First-principles data

- Ru2HfSi (Fm-3m), temperature: 300: Boltzmann equation in r2SCAN+rVV10 mean phonon thermal conductivity κph at 300 K calculated using r2SCAN with van der Waals corrections 17.0 W m-1 K-1, r2SCAN BTE phonon thermal conductivity κph in the direction of poorest heat conduction at 300 K 16.99 W m-1 K-1, κL anisotropy (max/min) at 300 K from the r²SCAN phonon BTE 1.00, average relative linewidth ⟨Γ/ω⟩ at 300 K from the r2SCAN phonon Boltzmann equation 0.54 %, relative coherence contribution to the lattice thermal conductivity at 300 K (BTE, r2SCAN) 0.77 %
- K3Y2ScS6 (C2/m): r²SCAN theoretical band gap Eg 2.5 eV
- Sc4Si3Se (Cmcm): r²SCAN density 3.82 g cm⁻³, formation energy with respect to competing phases 4 meV/atom, cohesive energy 5.20 eV atom⁻¹, DOS at EF 0.50 per eV per atom
- aluminum arsenate (AlAsO4) (Cmmm), temperature: 300: Boltzmann equation in the hybrid HSE06 average lattice thermal conductivity at 300 K (HSE06) 50.2 W m-1 K-1, κL along the lowest-κ direction at 300 K (HSE06, BTE) 25.88 W m-1 K-1, max-to-min anisotropy ratio of the phonon thermal conductivity at 300 K from HSE06 BTE calculations 2.73, HSE06 mean relative line width of the phonon modes at 300 K from the Peierls-Boltzmann equation 0.83 %, coherence (tunnelling) conductivity normalised to total κL at 300 K (HSE06 + BTE) 0.67 %
- GaGeAs2 (P-3m1), carriers: holes: HSE06 with spin-orbit coupling where it matters, averaged at 300 K, over all directions average hole effective mass (HSE06) 0.24 m0
- PoSe3 (P-3m1): optB86b-vdW energy of exfoliation 24.5 meV/Å^2
- SnSe (P213): r²SCAN atomic volume 29 A^3/atom [measured: SnSe (Fm-3m): volume 27.27 Å³/atom (diffraction)]
- ordered Mg0.5Zn0.5Se (Pmc21): r2SCAN+rVV10 atomic volume 24 A^3/atom
- rhombohedral perovskite lanthanum aluminate: HSE theoretical band gap Eg 5.3 eV [measured: band gap 5.6 eV (perovskite)]
- PaNbO5 (Pnma): r²SCAN G-modulus 77 GPa, modulus of elasticity 203 GPa
- LiVWS4 (Pmma), gap: G0W0, wavelength: 589, thickness: 30: G0W0@r2SCAN theoretical target G0W0 bandgap for the scissors-shifted spectrum 1.13 eV
- calcium iodide (CaI2) (P-3m1): r2SCAN+rVV10 G-modulus 8 GPa, modulus of elasticity 20 GPa
- Cd2PI (P212121): r²SCAN density 4.75 g cm⁻³, formation energy with respect to competing phases 12 meV/atom, cohesive energy 2.08 eV atom⁻¹
- Sc3InO6 (R3), (01-12) surface: r²SCAN surface energy σ 1.4 J m⁻²
- ScH3 (Fm-3m): r²SCAN √⟨v_F²⟩ 2.93 10⁵ m/s, Drude plasma frequency for E ∥ a 2.65 eV, unscreened plasma frequency along b 2.65 eV, c-axis plasma energy ħω_p 2.65 eV
- FeCo4Ni3 (R-3m): r²SCAN atomic volume 11 A^3/atom